Computed values

MgTe in F-43m, +2% uniaxial strain along [001] by GW (G0W0 from r²SCAN) → computed bandgap 3.96 eV [measured: unstrained MgTe (F-43m): band gap 3.6 eV]